DFT results

Ti<sub>2</sub>ZrNi<sub>4</sub>Sb<sub>4</sub> (I-42m, no. 121), under +3% shear between [100] and [001]
functional: PET-OMat-S (machine-learned potential)
min. optical phonon freq. at Γ (imag. as negative): 91.58 cm⁻¹

MgSiO<sub>3</sub> (C2/m, no. 12)
functional: DFT-PBEsol
electron band mass: 0.42 m_0

Y<sub>2</sub>Ag<sub>2</sub>Te (P-6m2, no. 187)
functional: HSEsol
min. optical phonon freq. at Γ (imag. as negative): 44.02 cm⁻¹

rock-salt ScSe
functional: MS2
electronic density of states near the Fermi level (within about 0.2 eV): 0.582 states/eV per atom
average electron speed at the Fermi level: 6.892 10⁵ m/s

Cd<sub>6</sub>Ga<sub>2</sub>N (Fm-3m, no. 225)
functional: DFT-r2SCAN
E<sub>form</sub>: 0.2 eV per atom

Sc<sub>2</sub>AsTe (P6<sub>3</sub>/mmc, no. 194)
functional: DFT-PBEsol
cell volume per atom: 22 Å³ per atom

CaAuZn2Si (I4mm)
functional: HISS
remark: without LO-TO splitting
highest optical phonon frequency at Γ: 340 cm⁻¹

Ag<sub>3</sub>SnF<sub>7</sub> (Cm, no. 8), at 2 GPa
functional: DFT-HSE06
calculated E<sub>g</sub>^dir: 2.636 eV

BaSr7Sn16 (Pm)
functional: DFT-PBEsol
remark: doubtful: the cells may differ in a second way, such as a distortion that only some of them made, so their differences needn't come from the stated change
mean bond length between the Sn site and its 3 nearest neighbours: 3.031 Å

RuAl (Cmme, no. 67)
functional: DFT-r2SCAN
cell volume per atom: 14 Å³ per atom
expt.: RuAl (Pm-3m): volume = 13.39 Å³/atom (diffraction)

W2IrNi (Pmmm)
functional: r2SCAN+rVV10
E<sub>form</sub>: -0.1 eV per atom

PdCuPO (P4/nmm)
functional: WC
remark: doubtful: it includes the strain energy of another functional's geometry
E<sub>form</sub>: -0.3 eV per atom

RhAu (I4<sub>1</sub>/amd, no. 141)
functional: HISS
remark: without LO-TO splitting
highest optical phonon frequency at Γ: 192 cm⁻¹

Mg2Zn3Se4Te (R3m)
functional: DFT-r2SCAN
remark: without LO-TO splitting
highest optical phonon frequency at Γ: 339 cm⁻¹

RbAg<sub>3</sub>Se<sub>2</sub> (P-3m1, no. 164)
functional: DFT-r2SCAN
D<sub>calc</sub>: 5.001 g/cm^3
avg. NN distance r<sub>NN</sub>: 2.696 Å
lattice parameter a: 5.849 Å
length of lattice vector c: 6.355 Å
mean bond length between the Rb site and its 6 nearest neighbours: 3.625 Å

NaIH<sub>6</sub> (R-3m, no. 166)
functional: PBEsol+SOC
remark: without LO-TO splitting
highest optical phonon frequency at Γ: 1570 cm⁻¹